We ran r2SCAN+U on Cr3O4(OH)2 (space group Cm, monoclinic) and found that its energy of formation is -1.94 eV per atom.

When BaPtPb3 (space group I4mm, tetragonal) is calculated with r2SCAN, the density is 10.55 g/cm³, the cohesive energy is 3.81 eV/atom and the states at Fermi level is 0.34 per eV per atom.

When KNaSc2Te4 (space group R-3m, rhombohedral) is calculated with DD-r2SCANH with spin-orbit coupling, the excess of the least direct gap over the band gap by DD-r2SCANH is 0.61 eV.

When CaZn (space group Cmcm, orthorhombic) is calculated with r2SCAN+rVV10, the energy of formation is -0.23 eV per atom.

When Mn2V4O13 (space group P-1, triclinic) is calculated with r2SCAN+U, the net moment is 0.00 μB per atom.

We ran r2SCAN on Be6SiC4 (space group P-42m, tetragonal) and found that its volume is 7.5 Å³ per atom.

When KCu2VSe4 (space group Ama2, orthorhombic) is calculated with HSE06, the theoretical band gap is 1.75 eV.

We ran r2SCAN+U on Rb2CrVF6 (space group I4/mmm, tetragonal) and found that its bulk modulus is 65 GPa.

When (SOCl2)2(Cl2) (space group P2/c) is calculated with r2SCAN+D4, the density is 1.98 g/cm³.

When Li5Hg2As3Se12 (space group I-4, tetragonal) is calculated with PBEsol, the theoretical band gap is 1.12 eV.

When Ba2Mn2CoAs2O2 (space group I4/mmm, tetragonal) is calculated with HSE06, the theoretical least direct gap is 1.43 eV.

When NiCoMnO4 (space group Imma, orthorhombic) is calculated with r2SCAN+U, the largest atomic moment is 2.65 μB, the magnetisation is 0.16 T and the lead of parallel spins over the best other order is -45 meV per magnetic atom.

When Ra2BiCoO6 (space group Cm, monoclinic) is calculated with r2SCAN+U (remark: the magnetic order is undecided), the net moment is 0.00 μB per atom.

We ran an optimally tuned hybrid (PBE-based, with a spin-orbit correction) on Tl3BaCl5 (space group P4/nmm, tetragonal) and found that its theoretical excess of the least direct gap over the band gap, by the optimally tuned hybrid is 0.03 eV.

In the lab, La2NiMnO6 (P21/c) shows a net moment of 0.495 μB/atom (roughly, at 5 K, from the saturation magnetisation, on a polycrystal). In the lab, La2NiMnO6 (double perovskite) shows an ordered moment of 3 μB (ceramic, for Mn, neutron diffraction). When La2NiMnO6 (space group P63/mmc, hexagonal) is calculated with r2SCAN+rVV10, the largest atomic moment is 2.47 μB, the magnetisation is 0.00 T and the lead of parallel spins over the best other order is -1 meV per magnetic atom.

When RbMnTe2 (space group I-4m2, tetragonal) is calculated with r2SCAN+rVV10, the volume is 34.5 Å³ per atom.

We ran r2SCAN+U+rVV10 on Mn2AsBr (space group R-3m, rhombohedral) and found that its largest atomic moment is 4.24 μB, its magnetisation is 0.00 T and its lead of parallel spins over the best other order is -226.1 meV per magnetic atom.

When LiCdWF8 (space group I-4, tetragonal) is calculated with r2SCAN+U, the volume is 11.9 Å³ per atom.

When Cs3Rb2CuSb2 (space group R-3m, rhombohedral) is calculated with HSE06, the theoretical band gap is 1.75 eV.

When MnTiO3 (R-3) is measured, the ordered moment is 4.55 μB (for Mn, at 4.2 K, by neutron diffraction). We ran r2SCAN+U on perovskite MnTiO3 and found that its largest atomic moment is 4.19 μB, its magnetisation is 0.00 T and its lead of parallel spins over the best other order is -18 meV per magnetic atom.

When U3TiSb5 (space group P63/mcm) is calculated with PBE, the density is 10.24 g/cm³, the energy above competing phases is -77 meV/atom, the cohesive energy is 4.57 eV/atom and the states at Fermi level is 1.89 per eV per atom.

We ran r2SCAN on RbW3O8 (space group P-3m1, trigonal) and found that its density is 5.84 g/cm³, its energy above competing phases is 153 meV/atom and its cohesive energy is 6.10 eV/atom.

We ran the learned potential PET-MAD, at its own relaxed structure and not DFT's on CuPa2O6 (space group Immm, orthorhombic) and found that its volume, as a learned potential alone relaxes it is 14.75 Å³ per atom, its formation energy, as a learned potential alone relaxes it is -3.114 eV per atom and its energy above rivals, as a learned potential alone relaxes it is 54 meV per atom.

When elpasolite K2NaCuF6 is calculated with PBE, the net moment is 0.00 μB per atom.

We ran HSE06 on LiIrPbH6 (space group F-43m, cubic) and found that its theoretical least direct gap is 2.80 eV.

When ScHS (space group P63/mmc, hexagonal) is calculated with PBE, the volume is 12.6 Å³ per atom.

When MgAg2Sn (space group Fm-3m, cubic) is calculated with r2SCAN, the volume is 19.5 Å³ per atom.

When CrGeO4 (space group I41md, tetragonal) is calculated with HSE06, the net moment is 0.33 μB per atom.

We ran r2SCAN on (SCl2)(POCl3) (space group P21/m) and found that its net moment is 0.00 μB per atom.

When LiNi3 (space group Pm-3m) is calculated with r2SCAN, the density is 7.22 g/cm³, the energy above competing phases is 70 meV/atom, the cohesive energy is 3.81 eV/atom and the states at Fermi level is 0.60 per eV per atom.

In the lab, Li2SiF6 (P321) shows a formation enthalpy of -704.4 kcal/mol (298 K). When Li2SiF6 (space group P21212, orthorhombic) is calculated with r2SCAN, the energy of formation is -3.38 eV per atom.

We ran r2SCAN+U on Ruddlesden-Popper K3Mn2F7 and found that its energy of formation is -3.02 eV per atom.